Computed values

According to PET-OMat-S (machine-learned potential), rhombohedral Cs3WO3F3 in R3 has a second-order elastic constant C44 of 12.29 GPa, a maximum zone-centre phonon frequency ω_max of the modelled cell of 847.8 1/cm, a Hill-averaged Poisson ratio of 0.340, a longitudinal wave speed c_L in a polycrystal of 2.842 km s⁻¹, a polycrystalline transverse sound velocity of 1.399 km s⁻¹ and a θ_D from elastic constants of 165.0 K. According to r2SCAN meta-GGA, monoclinic Cs3KAuI2Cl in Pm has an atomic volume of 48.7 Å^3/atom. According to PET-MAD-S 1.6 (machine-learned potential), hexagonal ordered Ge0.75Si0.25 in P-6m2 has a directionally averaged lattice thermal conductivity κ_L at 300 K of 38.86 W/(m·K), a κ_L perpendicular to c at 300 K of 44.14 W/(m·K), a lattice thermal conductivity κ_L along c at 300 K of 28.31 W/(m·K) and a κ_l,avg (300 K, no isotope scattering) of 43.71 W/(m·K). According to DFT (PBEsol), orthorhombic ordered Ta1.5Nb0.5WCu in Pmm2 has a lowest zone-center optical phonon frequency (negative if imaginary) of 96.94 1/cm, an electron-phonon coupling strength λ of 0.715 and a mean free path of electrons at 300 K of 3.795 nm. At the r2SCAN meta-GGA level, tetragonal IrRhPt10 in I4/mmm (at 1.5 GPa) shows a density of states within about 0.4 eV of the Fermi energy of 1.417 states/eV per atom. According to PET-OMat-S (machine-learned potential), orthorhombic NiS2 in Pnnm has an atomic volume of 15.1 Å^3/atom. As measured, NiS2 (Pa-3) has a volume of 15.24 Å³/atom (135 K, diffraction). According to r2SCAN meta-GGA, triclinic RbCdYBr5Cl in P1 has a CBM effective mass of 0.66 mₑ. At the AM05 level, ZrVP in P-62m shows an E_form of -1.13 eV/atom. At the optB88-vdW level, α-PbO (-1.5% biaxial strain in the (110) plane) shows a lowest zone-center optical phonon frequency (negative if imaginary) of 82.19 1/cm. According to r2SCAN meta-GGA, orthorhombic ordered In0.75Al0.25Sb0.75As0.25 in Pmm2 has a maximum zone-centre phonon frequency ω_max of the modelled cell of 313.4 1/cm and a mixing enthalpy with respect to Pmm2 In3AlAs4 and Pmm2 In3AlSb4 of 17.46 meV/atom. According to DFT (PBEsol), BeZnSe2 in R3m (+2% uniaxial strain along [0001]) has a total energy per atom referenced to zero strain of 2.834 meV/atom and a uniaxial normal stress (compression negative) of 2.514 GPa. At the MACE-MPA-0 (machine-learned potential) level, rhombohedral Ga3Al2P2Bi3 in R3m shows an E_form of -0.10 eV/atom. According to rVV10, trigonal ordered In0.5Ga0.5Te in P3m1 (+2.4% biaxial strain in the (0001) plane, other dimensions held) (remark: without LO-TO splitting) has a highest optical phonon frequency at Γ of 218 1/cm. According to LDA (VWN), Al4Ga in I4/m (on the lattice of Al4Si) has a density of states within about 0.2 eV of the Fermi energy of 0.369 states/eV per atom. According to r2SCAN meta-GGA, orthorhombic SrPtSb2 in Cmmm (remark: without LO-TO splitting) has a highest optical phonon frequency at Γ of 184 1/cm. At the DFT (PBEsol) level, rhombohedral SrNiF6 in R-3m (at 8 GPa) (remark: without LO-TO splitting) shows a highest optical phonon frequency at Γ of 657 1/cm. At the DFT (PBEsol) level, rhombohedral ordered Cd0.6Zn0.4Se0.4Te0.6 in R3m (-1.5% biaxial strain in the (0001) plane) shows an atomic volume of 28.6 Å^3/atom. At the MACE-MPA-0 (machine-learned potential) level, tetragonal ScCuTe2 in P-421m shows an atomic volume of 25.4 Å^3/atom. At the r2SCAN meta-GGA level, tetragonal ZrNi5As in P4/mmm shows an atomic volume of 13.1 Å^3/atom. At the DFT (PBEsol) level, trigonal AgHgBiF6 in P3 (remark: doubtful) shows a reciprocal of the direction-averaged inverse hole effective mass of 6.316 mₑ. According to revM11, tetragonal MgInBr2Cl in P4/mmm (+1% uniaxial strain along [110]) has a calculated bandgap of 8.31 eV. At the HSE06 hybrid DFT level, tetragonal CaMnSn in P4/nmm (remark: not the ground state) shows a net magnetic moment μ of 1.59 μB/atom. According to PET-OMAD-S (machine-learned potential), monoclinic Sc4PbGe3 in Cm has an atomic volume of 20.1 Å^3/atom. At the r2SCAN meta-GGA level, Ge5SSe3Te in R3m (at 6 GPa) shows an a-axis lattice constant of 3.873 Å, a unit-cell parameter c of 48.60 Å, a crystal density of 5.993 g/cm³, an average nearest-neighbor distance of 2.631 Å, a shortest Se–neighbor distance in the first coordination shell of 2.621 Å and a maximum distance from Se to its first-shell neighbors of 2.903 Å. According to PET-OMat-S (machine-learned potential), SrNiCuSi in P63mc has an atomic volume of 19.2 Å^3/atom. According to HSE06 hybrid DFT, orthorhombic ordered CuTe0.5S0.5 in Cmc21 has an atomic volume of 21.2 Å^3/atom. According to HISS+SOC, orthorhombic SrPbSb2O4Cl2 in Amm2 (remark: without LO-TO splitting) has a highest optical phonon frequency at Γ of 633 1/cm. At the vdW-DF-cx level, orthorhombic Rb4AuBr3 in Cmmm shows an E_form of -1.64 eV/atom. At the DFT (PBEsol) level, ScZrMn4 in F-43m shows an atomic volume of 13.6 Å^3/atom. According to DFT (PBEsol), orthorhombic Zn3MoN4 in Pmn21 (-1% biaxial strain in the (001) plane) has a lowest zone-center optical phonon frequency (negative if imaginary) of 103.9 1/cm, a mean electronic dielectric constant ε_∞ of 7.835 and a n_∞ (orientational average) of 2.799. According to PET-OMAD-S (machine-learned potential), monoclinic ordered Si0.5Sn0.5O2 in P21/c has a Hill-averaged shear modulus G_H of 129.3 GPa, an E_VRH of 324.9 GPa, a Hill-averaged Poisson ratio of 0.256, a longitudinal wave speed c_L in a polycrystal of 8.151 km s⁻¹, a polycrystalline transverse sound velocity of 4.666 km s⁻¹ and a θ_D from elastic constants of 720.7 K. At the DFT (PBEsol) level, tetragonal CsBe4P3 in P4/mmm shows a lowest zone-center optical phonon frequency (negative if imaginary) of 73.71 1/cm.